Calculated properties

According to r2SCAN meta-GGA, Hf6NiBi2 (No. 189) has a bulk modulus B0 of 121 GPa.
At the revTPSS level, V2Ga5 (P4/mbm) shows a V/N of 14.8 Å³ per atom. In the lab, it shows a volume of 15.47 Å³/atom (diffraction).
According to r2SCAN meta-GGA, Na4SnO3 (No. 9) has a magnetic moment of 0.00 μ_B/atom.
At the r2SCAN meta-GGA level, the (110) Mn2VAl surface (No. 225) shows an E_surf of 1.94 J m-2.